Crystal & Space group & System & Theory & Remark & Result & observed \\
\hline
BaSn2Te3 & C2/c, No. 15 & - & HSE & - & calculated smallest direct gap 1.646 eV & - \\
FeRh2In & P4/mmm, No. 123 & 6 GPa & vdW-DF2 & - & DOS near E_F (about ±0.2 eV) 0.790 states/eV per atom; avg. Fermi velocity v_F 2.470 10⁵ m/s; spin polarization near the Fermi level -65.90 %; largest single-site spin moment (m_max) 3.193 μ_B & - \\
zinc-blende BN & - & +3.6% strain applied along the [111] axis & DD-RSH-CAM & - & calculated bandgap energy 6.6 eV & unstrained BN (zincblende, F-43m): band gap 6.4 eV (300 K, indirect) \\
Li2PbGeTeS2Se & Cm & - & rVV10 & doubtful: it includes the strain energy of another functional's geometry & energy of mixing ΔE_mix (reference states: Li2PbGeS3Se and Li2PbGeTe3Se, both in space group Cm) 15.53 meV/atom & - \\
RuSbS & P21/c & - & PET-OMAD-S (machine-learned potential) & without LO-TO splitting & highest-frequency Γ mode without LO–TO splitting 418 cm^-1 & - \\
Ta2NbAsP2 & Amm2 & - & GGA-PBEsol & - & lowest Γ-point phonon frequency excluding acoustic modes (imaginary reported as negative) 133.4 cm^-1 & - \\
Ni3InSn2 & Cmmm, No. 65 & - & HISS & - & average volume per atom 17 A^3/atom & - \\
Mo3W3Pt2 & R32, No. 155 & - & GGA-PBEsol & - & bulk modulus 305 GPa & - \\
ZnZr3 & P63/mmc, No. 194 & - & HSE & doubtful: the average over energy may be far from the value at the Fermi level itself, and can even change the other way & DOS near E_F (about ±0.2 eV) 1.068 states/eV per atom & - \\
Hf4CO3 & P4/mmm & on the lattice of Hf4CN3 & r²SCAN & - & calculated bandgap energy 0.0 eV & - \\
NbAu3 & P4/nmm & - & PET-OMat-S (machine-learned potential) & - & heat of formation -0.1 eV atom⁻¹ & - \\
Ruddlesden-Popper K3Zn2F7 & - & - & HSE06+BSE & - & E_b (lowest direct exciton) 1.497 eV; lowest dipole-allowed exciton energy 6.678 eV; refractive index at 589 nm including excitonic effects 1.510 & - \\
Si7Ge9 & P3m1, No. 156 & - & PET-OMat-S (machine-learned potential) & - & average volume per atom 22 A^3/atom & - \\
TiCu3 & Fm-3m & on the lattice of VCu3 & r²SCAN & - & lowest Γ-point phonon frequency excluding acoustic modes (imaginary reported as negative) 178.6 cm^-1 & - \\
CsInW2O8 & P-3m1, No. 164 & under biaxial strain of -2% in the (10-10) plane & HSE06+BSE & - & E_b (lowest direct exciton) 2.275 eV; lowest dipole-allowed exciton energy 4.610 eV; refractive index at 589 nm including excitonic effects 1.778 & - \\
OsOI2 & Immm & - & r²SCAN+D3(BJ) & - & DOS near E_F (about ±0.2 eV) 0.360 states/eV per atom; avg. Fermi velocity v_F 5.946 10⁵ m/s & - \\
Ba2ScO3F & P4/nmm, No. 129 & - & HSE & - & lattice parameter along the a axis 4.133 Å; c 13.70 Å; ρ 5.487 g/cc; average nearest-neighbor distance 2.288 Å; distance from oxygen to the closest atom in its first coordination shell 1.990 Å; longest O–neighbour distance in the first coordination sphere 2.088 Å & - \\
RbBe2F5 & C2, No. 5 & +6.75% shear deformation between [001] and [010] & r²SCAN & - & average nearest-neighbor distance 1.673 Å; distance from beryllium to the closest atom in its first coordination shell 1.487 Å; longest Be–neighbour distance in the first coordination sphere 1.580 Å & - \\
Hf4NbMoC6 & C2/m, No. 12 & - & r²SCAN & doubtful: the cell and its end members may not have kept one structure & energy of mixing ΔE_mix (reference states: Hf2NbC3 and Hf2MoC3, both in space group P-3m1) 2.172 meV/atom & - \\
Pd4CuIn & P3m1, No. 156 & lattice fixed to that of Ag4CuIn & GGA-PBEsol & doubtful & net magnetic moment μ 0.1 μB/atom & - \\
CaRuRhP2 & I-4m2 & - & LAK & - & heat of formation -1.0 eV atom⁻¹ & - \\
Y2AsTe & R-3m, No. 166 & - & GGA-PBEsol & - & directionally averaged resistivity–mean free path product 19.56 10⁻¹⁶ Ω m²; ρλ perpendicular to the c-axis 16.29 10⁻¹⁶ Ω m²; ρλ along the c-axis 32.68 10⁻¹⁶ Ω m²; Poisson's ratio (Voigt–Reuss–Hill average) 0.246; longitudinal acoustic velocity (polycrystalline average) 4.703 km s⁻¹; transverse wave speed c_T in a polycrystalline solid 2.728 km s⁻¹ & - \\
MgCd2Zn2O5 & R3m & - & r²SCAN & - & electron band mass 0.17 m_0 & - \\
RbAu2PS4 & I222 & on the lattice of RbAu2PSe4 & MACE-MPA-0 (machine-learned potential) & without LO-TO splitting & highest-frequency Γ mode without LO–TO splitting 445 cm^-1 & - \\
Ga2Al3As4N & R3m, No. 160 & - & GFN1-xTB (tight binding) & - & average volume per atom 20 A^3/atom & - \\
MnCaSe2 & R-3m, No. 166 & - & MACE-MPA-0 (machine-learned potential) & not the ground state & average volume per atom 24 A^3/atom & - \\
SrTa2O6 & C2/m, No. 12 & +2.4% shear deformation between [100] and [010] & GGA-PBEsol & without LO-TO splitting & highest-frequency Γ mode without LO–TO splitting 843 cm^-1 & - \\
Zr2WTiSi4 & Pm, No. 6 & - & SCAN & - & DOS near E_F (about ±0.2 eV) 0.470 states/eV per atom & - \\
GaP & P42/mnm, No. 136 & - & r²SCAN & - & average volume per atom 21 A^3/atom & GaP (F-43m): volume 20.24 Å³/atom (diffraction) \\
CuAl & P6/mmm & on the lattice of NiAl & GGA-PBEsol & without LO-TO splitting & highest-frequency Γ mode without LO–TO splitting 428 cm^-1 & - \\
SiTe2 & Ibam, No. 72 & +1.5% biaxial strain in (001), no Poisson relaxation & vdW-DF3-opt1 & - & strain energy per atom 1.217 meV/atom; mean in-plane stress (negative in compression) 0.379 GPa & - \\
CaNiCu2 & R3m, No. 160 & - & TASK & - & DOS near E_F (about ±0.2 eV) 0.410 states/eV per atom; avg. Fermi velocity v_F 6.214 10⁵ m/s & - \\